Crystal, Symmetry, Case, Method, Remark, Calculated band gap [eV], measured
Ga3CuNiPdY3, "P-6, hexagonal", using the Y3PdNiCuAl3 cell parameters, AM05, -, 0.00, -
C9H5N, "P-1, triclinic", (010)-plane biaxial strain: +3%, SCC-DFTB+LJ (tight binding), doubtful: the cell may not be fully relaxed, 3.70, -
Nb2VNi, Ama2, +0.8% uniaxial strain along [010], HSEsol+SOC, -, 0.00, -
CHN, "I4mm, tetragonal", at a pressure of 2 GPa, DD-PBE0, -, 10.26, -
SnIn2I6, "R3, rhombohedral", -, r2SCAN+D3(BJ), -, 1.89, -
Ti3Ge2SiN8, "R3m, rhombohedral", using the Sn3Ge2SiN8 cell parameters, DFT-HSE06, -, 0.57, -
SiTe2, "I-42d, tetragonal", at a pressure of 6 GPa, DFT-HSE06, -, 0.56, -
Zn3BeSeTe3, "Amm2, orthorhombic", -, DFT-HSE06, -, 2.08, -
Te3Se4, "C2/m, monoclinic", -, r2SCAN+D4, doubtful: the gap is so narrow that the bands may be crossed or inverted, 0.07, -
Zn2CdMgO4, "I-42m, tetragonal", -, PBEsol+SOC, -, 0.80, -
NpCu4Al8, I4/mmm, -, DFT-HSE06, -, 0.00, -
ordered In0.6Ga0.4Bi, "P4/mmm, tetragonal", -, DFT-HSE06, -, 0.00, -
GaIn3PAs3, "P3m1, trigonal", (0001)-plane biaxial strain: -1.5%, DFT-r2SCAN, -, 0.26, -
LaAuAg, I4mm, on the lattice of HfAuAg, DFT-HSE06, -, 0.00, -
Ru8Co, I4/mmm, -, DFT-r2SCAN, -, 0.00, -
GaPu, "R-3m, rhombohedral", -, DFT-HSE06, not the ground state, 0.00, -
hcp Ru, P63/mmc, -1.6% biaxial strain in the (0001) plane, sX-LDA, -, 0.00, "unstrained Ru (P63/mmc): band gap 0 eV (a metal, no gap)"
Li2C2N2SeS, "P1, triclinic", P1 atomic arrangement with 56% mixed pairs, DFT-HSE06, -, 5.32, -
C10H4Br4N2, Cc, at 6 GPa, HSE06+D3(BJ), -, 3.72, -
rhombohedral Bi2Te3, -, "ε_[0001] = +1.6%, uniaxial", HISS, -, 1.07, "unstrained Bi2Te3 (tetradymite-type, R-3m): band gap 0.13 eV (300 K)"
SiO2, P6222, -, M05-2X, -, 10.71, "SiO2 (amorphous, fused silica): band gap 9.0 eV (298 K)"
Ca3TeO6, R-3, -, HSE12s, -, 6.07, -
ordered CdSe0.2Te0.8, "I-4, tetragonal", -, PBE0@PBE, -, 1.95, "CdSe0.2Te0.8 (alloy, F-43m): band gap 1.43 eV (photoluminescence)"
Pt4Co5Ti, "P4/mmm, tetragonal", -, WC, -, 0.00, -
B5N4Sb, Imm2, -, HSE12s, -, 0.00, -
fergusonite NbYO4, -, -, r2SCANh, -, 5.05, band gap 4.1 eV
C14H9I, Pnma, at 1.5 GPa, HSE06+D3(BJ), -, 3.28, -
SnTiZrS6, "R3, rhombohedral", (0001)-plane biaxial strain: +2%, HSE06+D3, -, 1.10, -
rhombohedral perovskite AlLaO3, -, sheared by +2.4% between the [1-100] and [11-20] axes, PBEsol+D3(BJ), -, 3.62, "unstrained AlLaO3 (perovskite, R-3c): band gap 5.6 eV"
CrAgLiO4, "I-4, tetragonal", "ε_[001] = +1.2%, uniaxial", GW (G0W0 from HSE06), -, 4.60, -
Al2InC, "P6_3/mmc, hexagonal", at a pressure of 2 GPa, DFT-r2SCAN, -, 0.00, -
Sn5Pb4Si3, P3m1, -, LAK, -, 0.00, -